Computed values

PET-MAD-S 1.6+D3(BJ) (machine-learned potential) run on AlRhF6 [R-3] finished: modulus of rigidity (Hill average) = 50.24 GPa, Hill Young's modulus E_H = 116.5 GPa, maximum phonon frequency at Γ (simulation cell) = 647.7 cm⁻¹, mixing energy relative to RhF3 and AlF3 in the R-3c structure = 41.47 meV/atom, Hill-averaged Poisson ratio = 0.160, longitudinal wave velocity of the polycrystalline aggregate = 5.167 km s⁻¹
WC run on lanthanum copper arsenide LaCuAs [P6_3/mmc], in the unit cell of LaAgAs finished: density of states within about 0.2 eV of the Fermi energy = 0.953 states/eV per atom
r2SCAN run on Hf2CAl [R3m] finished: volumetric mass density = 9.927 g/cc, mean NN distance = 2.443 Å, unit-cell parameter a = 3.255 Å, lattice parameter c = 21.66 Å, Al-site bond length averaged over the 13 nearest neighbours = 3.174 Å [expt.: Hf2CAl (P63/mmc): density 9.94 g/cm³ (theoretical density from lattice parameters)]
PBEsol run on AgLaPt [P4/nmm] finished: c33 = 143.4 GPa, c44 = 39.13 GPa, Drude plasma energy ħω_p averaged over directions = 4.351 eV, in-plane Drude plasma frequency = 4.451 eV, ħω_p,c = 4.146 eV, ρ × λ (directional average) = 16.29 10⁻¹⁶ Ω m²
SCAN run on BaCa2Bi2 [P-3m1] finished: harmonic mean of the directional hole effective masses = 0.373 mₑ
r2SCAN run on intermetallic Ni5PdSn2 [I4/mmm] finished: ΔE_f = -0.16 eV/atom
LDA run on CoPdPt2N [P4/mmm] finished: magnetic moment = 0.26 Bohr magnetons per atom
MACE-MPA-0 (machine-learned potential) run on intermetallic ScZr3Al2 [P-4m2] finished: modulus of rigidity (Hill average) = 14.78 GPa, Hill Young's modulus E_H = 41.94 GPa, c11 = 100.9 GPa, c12 = 100.3 GPa, c13 = 55.61 GPa, c33 = 153.0 GPa
LDA run on ordered Al0.5Ga0.5Sb0.75As0.25 [P3m1] finished: minimum optical phonon frequency ω_min at the Γ point (imaginary modes negative) = 37.97 cm⁻¹
rVV10 run on SnPtS3Te [P3m1] finished: ΔE_f = -0.41 eV/atom
r2SCAN run on lutetium ruthenium boride LuRu3B2 [P6/mmm] finished: unit-cell parameter a = 5.440 Å, lattice parameter c = 3.007 Å, volumetric mass density = 10.77 g/cc, mean NN distance = 2.313 Å [expt.: a = 5.448, c = 3.014 Å (powder X-ray diffraction)]
SevenNet-l3i5 (machine-learned potential) run on Ga7P2N2Sb3 [R3m] finished: volume per atom = 21.5 Å^3/atom
HSE06 run on ordered Mg0.5Cd0.25Hg0.25Te [P3m1], (0001) biaxial strain, ε_∥ = +2%, ε_⊥ = 0 finished: minimum optical phonon frequency ω_min at the Γ point (imaginary modes negative) = 24.24 cm⁻¹
MS0 run on intermetallic MgHfIrGa [F-43m] finished: density of states within about 0.2 eV of the Fermi energy = 0.403 states/eV per atom, mean Fermi speed = 4.707 10⁵ m/s
r²SCAN-L run on zirconium hafnium boride ZrHf2B6 [P6/mmm] finished: volume per atom = 10.0 Å^3/atom
PBEsol run on V [Im-3m] finished: resistivity ρ at 300 K = 24.1 μΩ-cm [expt.: resistivity 20.1 μΩ cm (bcc, 300 K, recommended, pure, corrected for thermal expansion)]